Calculated properties

Calculations on ZrTiO4 in No. 13 with rigid-ion Morse (force field) yield a volume of 12.8 Å^3/atom.

With DFT-PBEsol, we obtain for MgCdSi2As4 in I-4 a volume of 23.5 Å^3/atom.

Calculations on V3Sb2 in No. 166 with DFT (r2SCAN) yield a volume of 17.8 Å^3/atom.

Calculations on Li2Mg in No. 139 with DFT-PBE yield a volume of 20.0 Å^3/atom.

With r2SCAN+D4, we obtain for rhombohedral Sb2Se3 in No. 166 a volume of 27.2 Å^3/atom. Experimentally, Sb2Se3 (Pnma) has a volume of 27.09 Å³/atom (diffraction).

With PET-OMAD-S (machine-learned potential), we obtain for WSnTe3Se in No. 12 (remark: doubtful: it relaxed to a cell whose proportions differ from the given one's by over 8%) a volume of 30.7 Å^3/atom.

Calculations on LaGaO3 in No. 74 with DFT-PBE yield a volume of 12.2 Å^3/atom. Measurements on LaGaO3 (Pnma) find a volume of 11.78 Å³/atom (diffraction).

Calculations on Ca4As2Se in No. 187 with SevenNet-0 (machine-learned potential) yield a volume of 31.0 Å^3/atom.

With DFT-PBE, we obtain for wurtzite MgTe a volume of 34.5 Å^3/atom. Experimentally, it has a volume of 32.42 Å³/atom (diffraction).

Calculations on SnPtS4 in P2/m with PBE+D3(BJ) yield a volume of 20.0 Å^3/atom.

With DFT (LDA), we obtain for CsCl-type VMn a volume of 11.1 Å^3/atom. When it is measured, the volume is 12.19 Å³/atom (diffraction).

Calculations on HfNBr in Pmmn with PBE+D3(BJ) yield a volume of 21.0 Å^3/atom. As measured, it has a volume of 21.12 Å³/atom (diffraction).

Calculations on Cu3SbSe4 in No. 121 with PET-OMat-S (machine-learned potential) yield a volume of 23.3 Å^3/atom. Experiment gives it a volume of 22.59 Å³/atom (diffraction).

With DFT-PBE, we obtain for GaN a volume of 11.8 Å^3/atom. As measured, it has a volume of 11.52 Å³/atom (diffraction).

Calculations on GaSb with DFT (LDA) yield a volume of 27.6 Å^3/atom.

With PET-MAD-S 1.6 (machine-learned potential), we obtain for ScInN2 in No. 115 a volume of 15.1 Å^3/atom.